Simulation summary

crystal  symmetry  system  measured  method  remark  result
TiO2 (titanium dioxide)  Pnma, #62  -1% biaxial strain in the (010) plane  unstrained TiO2 (P42/mnm): volume 10.40 Å³/atom (diffraction)  PET-OMAD-S (machine-learned potential)  -  volume 16 Å³ per atom
MnBr2 (manganese bromide)  R-3m, #166  -  -  rev-vdW-DF2  not the ground state  shear modulus (Hill average) 11.19 GPa; Young's modulus (Hill average) 28.67 GPa; elastic constant C11 57.09 GPa; elastic constant C12 18.64 GPa; elastic constant C13 9.27 GPa; elastic constant C33 26.03 GPa
tetragonal calcium titanate perovskite  -  -2% uniaxial strain along [110]  -  r2SCAN  -  energy relative to the unstrained cell 4.525 meV/atom; uniaxial stress, positive in tension -6.305 GPa
PtPdNi2  C2/m, #12  -  -  PBEsol  -  computed band gap 0.0 eV
PbPtSe4  -  2D sheet, on the lattice of SnPtSe4  -  HSE06  -  electron affinity 5.4 eV
KYCuO3  Imm2, #44  on the lattice of KScCuO3  -  PBEsol  -  mean distance to the nearest neighbour 1.999 Å; mean distance from the Y site to its first shell of neighbours 2.071 Å
HfMoN2  P-3m1, #164  -  -  PBE  -  formation energy -0.9 eV per atom
AuSn8Sb  C222, #21  +4.5% biaxial strain in the (100) plane, other dimensions held  -  PBEsol  doubtful  density of states within about 0.2 eV of the Fermi level 0.540 states/eV per atom
ordered AlSb0.25As0.75  P3m1, #156  -  -  RPBE+D3  -  formation energy -0.4 eV per atom
wurtzite Si0.5Ge0.5  P6_3mc, #186  -1% uniaxial strain along [1-100]  -  PET-MAD-S 1.6 (machine-learned potential)  -  volume 21 Å³ per atom
TiSi  Cmmm  -1% uniaxial strain along [010]  -  PBE  -  longest distance from Si to its first shell of neighbours 2.829 Å; mean transverse strain 0.286 %
ordered TiS1.5Se0.5  P3m1, #156  -1.5% biaxial strain in the (0001) plane  -  rev-vdW-DF2  -  density of states within about 0.2 eV of the Fermi level 0.232 states/eV per atom; energy relative to the unstrained cell 4.439 meV/atom; mean in-plane stress, positive in tension -2.347 GPa
GaN  P-6m2  -  GaN (P63mc): volume 11.52 Å³/atom (diffraction)  SCAN  -  volume 10 Å³ per atom
HgZn2SeTe2  P3m1, #156  +4.5% biaxial strain in the (10-10) plane  -  Stillinger-Weber (force field)  without LO-TO splitting  highest zone-center phonon 281 cm⁻¹
Ca2FeSbO6  P4/mmm, #123  -  -  LAK  -  density of states within about 0.2 eV of the Fermi level 0.080 states/eV per atom; spin polarisation near the Fermi level -52.60 %; largest spin moment on one atom 4.123 μB
ordered Zn0.5Hg0.5S0.5Te0.25Se0.25  Pm, #6  -  -  PBE  -  volume 27 Å³ per atom
ordered Ni2In1.5Al1.5  P2/m, #10  +2.4% uniaxial strain along [100]  -  PBE  -  volume 16 Å³ per atom
ordered Si0.5Ge0.5O2  I4_1md, #109  +2% uniaxial strain along [001]  -  PBEsol  -  mean transverse strain -0.661 %
PdPtSe4O10  P-1, #2  -  -  LDA  doubtful: it includes the strain energy of another functional's geometry  formation energy -0.9 eV per atom
face-centered cubic ruthenium  -  -  -  PBEsol  -  lattice constant a 3.766 Å; mean distance from the Ru site to its 12 nearest neighbours 2.663 Å
ordered Sn0.5Ge0.25Si0.25O2  I-4, #82  +1.6% biaxial strain in the (110) plane, other dimensions held  -  PBEsol  doubtful  hole mass (harmonic mean over directions) 8.691 m_e
SrTi2HfO6  P4/mmm, #123  -  -  SevenNet-l3i5 (machine-learned potential)  without LO-TO splitting  highest zone-center phonon 881 cm⁻¹
Pb2LaBiO6  P4/mmm, #123  -  -  PW91  -  density of states within about 0.2 eV of the Fermi level 0.245 states/eV per atom
RuPt2Ni3Si6  P4mm, #99  -  -  SevenNet-l3i5 (machine-learned potential)  doubtful: it relaxed to a cell whose proportions differ from the given one's by over 8%; without LO-TO splitting  highest zone-center phonon 436 cm⁻¹